Simulation summary

PBEsol predicts that GaAl4As2P3 in P1 has a volume of 21.3 Å³/atom.
PBE+D4 predicts that alpha-ClCs (remark: doubtful: it includes the strain energy of another functional's geometry) has a formation energy of -2.05 eV/atom. Measurements on ClCs (Pm-3m) find a formation enthalpy of -103.5 kcal/mol, or -2.244 eV/atom (298.15 K).
PBEsol gives BiCs5Sb2Sr2(100) surface in I4mm (12.0 Å thick) an electron affinity of 2.05 eV.
PBEsol gives Si substituting for N in GaAlNP in Pmm2 (25% Si) a lattice constant a of 3.645 Å, a lattice constant b of 3.664 Å, a lattice constant c of 4.940 Å, a mean distance from the doped site to its 4 nearest neighbours of 2.345 Å and a change in volume per atom of 9.459 %.
WC predicts that In2GaAsSb2 in Imm2 (remark: doubtful: it includes the strain energy of another functional's geometry) has a formation energy of -0.11 eV/atom.
r2SCAN gives InP(110) surface (12.6 Å thick) an electron affinity of 3.98 eV. Experimentally, the (110) surface of InP (F-43m) has an electron affinity of 4.4 eV ((110) face, derived from the photoelectric threshold).
r2SCAN+D4 predicts that Cd9HgS12Zn2 in Cm (remark: doubtful: it includes the strain energy of another functional's geometry) has a formation energy of -0.80 eV/atom.
PBEsol predicts that δ′-NNb(11-20) surface in P6_3/mmc (4.4 Å thick) has a mean distance to the nearest neighbour of 2.028 Å, a distance between the film's outermost nuclei of 2.885 Å and a shortest distance between two atoms of 1.996 Å.
PBE predicts that In substituting for Si (site 5 of 5) in GePbSi14 in P-42m (site fraction 1/28) has a substitution energy of 0.70 eV.
PET-OMAD-S (machine-learned potential) gives Ta3Ti in Fm-3m a formation energy of 0.03 eV/atom.
PBE predicts that HfS4Sn(110) surface in I4_1/a (6.6 Å thick) has an electron affinity of 5.40 eV.
PBEsol gives a film, in (111) orientation, of Ir (~11 Å thick, outermost Ir replaced by Rh) a theoretical band gap of 0.00 eV.